Simulation summary

HSE12s+SOC run on Ta2MoO6 (space group P42/mnm, #136), (001) facet, 12.8 Å thick film (remark: doubtful: the cell isn't fully relaxed) finished: computed min. direct gap = 0.458 eV
HSE06 hybrid DFT run on Li2Ba2ThS5 (space group C2/m), (010) surface, 8.4 Å film finished: computed min. direct gap = 3.158 eV
BEEF-vdW run on KBS2 (space group R-3c), (10-11) surface, 10.7 Å film finished: computed min. direct gap = 2.522 eV
HISS+SOC run on LiLuSTe (space group P3m1, #156), (11-20) facet, 6.1 Å thick film finished: computed min. direct gap = 2.856 eV
HISS+SOC run on Cs2SiH6 (space group Fm-3m, #225) finished: computed min. direct gap = 4.202 eV
HSE06+D3(BJ) run on TeAsCl (space group P3m1, #156), 2D sheet, layer count 2 finished: computed min. direct gap = 1.073 eV, hole effective mass mh* harmonically averaged over directions = 0.786 m_e
HSE12s run on Ba2GeO2Te2 (space group P21/m, #11), (010) facet, 12.8 Å thick film finished: computed min. direct gap = 2.110 eV
HSE06 hybrid DFT run on BaPdO3 (space group C2/m, #12) finished: computed min. direct gap = 3.543 eV
HSE06 hybrid DFT run on CaAlSiN3 (space group P21, #4) finished: computed min. direct gap = 4.782 eV, hole effective mass mh* harmonically averaged over directions = 1.684 m_e [experimental value: CaAlSiN3 (Cmc21): optical gap = 5.3 eV (powder, absorption edge, approximate, diffuse reflection)]
HSE06 hybrid DFT run on RbInPo (space group Cmcm, #63), (001) facet, 11.0 Å thick film finished: computed min. direct gap = 1.123 eV
HSEsol run on CuGe2P3 (space group Cc, #9) finished: computed min. direct gap = 1.050 eV [experimental value: CuGe2P3 (E1, F-43m): optical gap = 0.9 eV (powder, 300 K, diffuse reflection)]
DFT-LDA run on HgZnTe2 (space group I-42d, #122), (110) facet, 6.7 Å thick film finished: computed min. direct gap = 1.299 eV
HSE06+D3 run on Hf3Zr2SSe9 (space group Cm), sheet, 1 layer finished: computed min. direct gap = 1.319 eV
HSE06 hybrid DFT run on RbMgSbBr6 (space group P312), (11-20) surface, 14.1 Å film finished: computed min. direct gap = 3.734 eV
HSE06 hybrid DFT run on CaHfO3 (space group R-3, #148), (11-20) facet, 5.5 Å thick film finished: computed min. direct gap = 5.100 eV
r2SCAN+D3(BJ) run on Sn5S6Se4 (space group C2/m, #12), 2D sheet, thickness 1 layer finished: computed min. direct gap = 1.341 eV [experimental value: bulk SnS1.2Se0.8 (alloy, P-3m1): optical gap = 1.71 eV (300 K, piezoreflectance)]
vdW-DF3-opt2 run on ZrSSe (space group P2/m, #10) finished: computed min. direct gap = 0.599 eV
HISS run on ZnInPS (space group R3m) finished: computed min. direct gap = 2.075 eV, hole effective mass mh* harmonically averaged over directions = 0.271 m_e
HSE12s run on Rb2SrSn2Se4 (space group C2/m, #12), (100) facet, 7.9 Å thick film finished: computed min. direct gap = 2.053 eV
EV93 run on ThS2 (space group Fm-3m, #225), (110) facet, 11.7 Å thick film finished: computed min. direct gap = 2.140 eV
HISS run on Na2ZnPH (space group P21/m, #11), (100) facet, 12.0 Å thick film finished: computed min. direct gap = 1.775 eV
HSE06 hybrid DFT run on ScInS2 (space group R-3m, #166) finished: computed min. direct gap = 2.191 eV
vdW-DF3-opt2 run on SrTl2O2 (space group R-3m, #166), 2D sheet, layer count 3 finished: computed min. direct gap = 1.921 eV
optPBE-vdW run on Li3AcBi2 (space group P-3m1, #164), (11-20) facet, 9.5 Å thick film finished: computed min. direct gap = 0.670 eV
HSE06 hybrid DFT run on Sc2InN3 (space group P4/nmm, #129), (100) facet, 9.6 Å thick film finished: computed min. direct gap = 0.783 eV
r2SCAN meta-GGA run on Mg2Zn2Se3Te (space group Cm, #8), (010) facet, 4.2 Å thick film finished: computed min. direct gap = 3.241 eV
HSE06+D3(BJ) run on BiGaSnTe (space group R3m, #160) (remark: doubtful) finished: computed min. direct gap = 0.446 eV
GW (G0W0 from r2SCAN) run on KLaS2 (space group R-3m, #166), (11-20) facet, 4.2 Å thick film (remark: doubtful) finished: computed min. direct gap = 5.656 eV
HSE06 hybrid DFT run on In3N2P (space group Imm2, #44), (100) facet, 3.7 Å thick film finished: computed min. direct gap = 2.595 eV
HSE06 hybrid DFT run on α-cristobalite GeO2 (space group P41212, #92), (101) facet, 4.1 Å thick film finished: computed min. direct gap = 5.558 eV [experimental value: bulk GeO2 (rutile, P42/mnm): optical gap = 5.35 eV (direct-allowed transition)]
HSE12s run on Y2Sc2AlN5 (space group C2/m), (100) surface, 14.1 Å film finished: computed min. direct gap = 0.429 eV
MS-B86bl run on Pb3SSeTe (space group C2/m, #12) finished: computed min. direct gap = 0.476 eV